Computed values

WSiC2 in P3m1; PBEsol (remark: without LO-TO splitting); top zone-centre optical mode: 780 cm^-1
rocksalt LaSb in Fm-3m, biaxially strained by -2% in the (001) plane; r²SCAN; cell volume per atom: 34.1 Å³ per atom [observed: unstrained LaSb (Fm-3m): volume 33.93 Å³/atom (diffraction)]